First-principles data

crystal	symmetry	method	result	observed
rutile WO2	P42/mnm	r²SCAN	near-Fermi-level density of states (DOS, window half-width ≈ 0.2 eV) 0.239 states/eV per atom; G_Hill 164.2 GPa; isotropic Young's modulus in the Voigt–Reuss–Hill (VRH) scheme 420.3 GPa; elastic stiffness constant C11 469.5 GPa; elastic stiffness constant C12 350.2 GPa; elastic stiffness constant C13 168.3 GPa	-
α-MgH₂	-	PBEsol+D3(BJ)-ATM	V/N 9.8 Å³ per atom	volume = 10.27 Å³/atom (diffraction)